compound  symmetry  case  method  remark  theoretical lowest direct bandgap [eV]  experiment
Zn2PBr  -  2D sheet, uniaxial strain of +1.5% parallel to the shortest primitive vector  HSE06@PBE  -  1.166  -
trigonal Al2PAs  #156  with the lattice vectors of Ga2PAs  HSE03  -  2.454  -
greenockite (cadmium sulfide)  -  uniaxial strain ε = +1.2% along [0001]  DFT (PBEsol)  -  1.051  unstrained CdS (P63mc): band gap 2.4 eV (bulk)
Ca2BiTaO6  Pmm2  -  HSE06@PBE  -  3.184  -
monoclinic YLaSi2O7  #5  -  AM05  -  4.937  -
rhombohedral barium hexafluorostannate  #148  +1.5% equibiaxial strain in (0001)  DFT (PBEsol)  -  5.211  -
tetragonal Hf3TiO8  #121  -  HSE06 hybrid DFT  -  5.203  -
sulvanite copper niobium sulfide  -  -  HSEsol  -  3.177  -
cubic Cs2GeI6  #225  with the lattice vectors of Cs2SnI6  HSE06 hybrid DFT  -  0.343  -
SnSiO4  P-3m1  -  HSE06 hybrid DFT  -  3.349  -
monoclinic K2Li3GaO4  #14  -0.8% equibiaxial strain in (001)  HSE06@PBE  -  5.162  -
monoclinic SnSSe  #12  uniaxial strain ε = +0.5% along [010]  PBE0@PBE  -  2.311  -
tetragonal PbZrO2Se  #123  at p = 7.5 GPa  HSE03  -  1.277  -
zincblende gallium arsenide  #216  -  r2SCAN0  -  1.808  band gap 1.42 eV (cubic, direct)
cubic sodium selenoantimonate  #217  -1% equibiaxial strain in (001)  HSE03  -  1.572  -
tetragonal Cs2InGaSe4  #121  -  PBE0  -  3.577  -
orthorhombic K4PbI6  #55  uniaxial strain ε = +1% along [001]  DFT (PBEsol)  -  3.028  -
t-hafnium oxide  -  uniaxial strain ε = -2% along [001]  HSE06@PBE  -  6.379  unstrained HfO2 (monoclinic, P21/c): smallest direct gap 5.61 eV (powder, 300 K, diffuse reflectance)
pyrite-type magnesium ditelluride  -  +3% biaxial (111) strain at constant perpendicular cell length  HSE06@PBE  -  1.853  -
monoclinic Ge8SSe7  #6  -1.2% equibiaxial strain in (001)  HSE06@PBE  -  1.286  -
trigonal Zn2SeTe  #156  -  DFT (PBEsol)  -  0.588  ZnSe0.5Te0.5 (alloy, F-43m): band gap 2.12 eV
rhombohedral SrMgSe2  #166  -1.5% equibiaxial strain in (0001)  HSE06@PBE  -  3.479  -
ZrTiS4  P21/m  -  HSE06 hybrid DFT  -  1.336  -
tetragonal B2Te5  #87  -  rev-vdW-DF2  -  0.988  -
trigonal silicon carbide  #156  -  HSE06 hybrid DFT  -  3.942  SiC (cubic, F-43m): smallest direct gap 6.0 eV (300 K)
monoclinic yttrium oxide  -  -  PBE0@PBE  -  6.718  Y2O3 (cubic, Ia-3): band gap 5.6 eV
monoclinic ScInN2  #12  +1.5% shear deformation between [001] and [010]  DFT-LDA  -  1.389  -
B1 zinc oxide  -  -  DFT (PBE)  -  2.025  ZnO (wurtzite, P63mc): band gap 3.37 eV
trigonal MgZnO2  #156  +0.75% equibiaxial strain in (11-20)  PBEsol+D3  -  1.808  MgZnO2 (alloy, P63mc): band gap 4.5 eV (film)
WSSe  -  2D sheet, in-plane strain: +1.6%, biaxial  PBE0@PBE  -  2.754  -
skutterudite iridium triantimonide  -  uniaxial strain ε = -0.8% along [111]  PBE0@PBE  doubtful: the smearing may have much effect on the result  1.142  -
Hg2TeO3  Pma2  -  HSEsol  -  3.245  -